Task: estimate the GGA-PBEsol result for monoclinic ZrTaSi$_2$ (P2$_1$/m) (-2.4% uniaxial strain along [001]).
Answer: lattice constant a 5.151 Å, b-axis lattice constant 3.807 Å, unit-cell parameter c 6.494 Å, density ρ 8.567 g/cc, average nearest-neighbor distance 2.541 Å and shortest bond length from Ta to its first coordination sphere 2.620 Å

Q: What does HSE give for rhombohedral BTO (R3m) (+1% uniaxial strain along [0001])?
A: The calculated bandgap energy is 4.08 eV.
Measurements on unstrained BaTiO3 (P4mm) find a band gap of 3.4 eV.

Task: estimate the PBE+D3(BJ) result for MgTe (F-43m).
Answer: static relative permittivity 7.7
Measurements on MgTe (β, wurtzite, P63mc) find a static permittivity of 6.1.

Q: What does HSE give for In6Al2P7As (P3m1) (on the lattice of Ga6Al2P7As)?
A: The calculated minimum direct band gap is 2.408 eV.

Q: What does CHGNet 0.3.0 (machine-learned potential) give for cubic perovskite cesium lead bromide?
A: The incompressibility is 19 GPa.
In the lab, CsPbBr3 (orthorhombic perovskite, Pnma) shows a bulk modulus of 17.5 GPa (300 K, high-pressure synchrotron powder XRD).

Q: What does LDA give for trigonal ordered Sc$_{0.5}$Al$_{0.5}$N (P-3m1) (remark: doubtful: it includes the strain energy of another functional's geometry)?
A: The E$_f$ is -1.91 eV per atom.

Task: estimate the GGA-PBE result for tetragonal Sc$_2$PbSnO$_6$ (P4/mmm).
Answer: E$_f$ -1.92 eV per atom

Q: What does GGA-PBEsol give for orthorhombic CsPbBr$_2$I (Amm2) (+1.5% uniaxial strain along [100])?
A: The m$_h$* (harmonic average over directions) is 0.172 m₀, the E(ε) − E(0) is 0.981 meV per atom and the uniaxial stress (tension positive) is 0.500 GPa.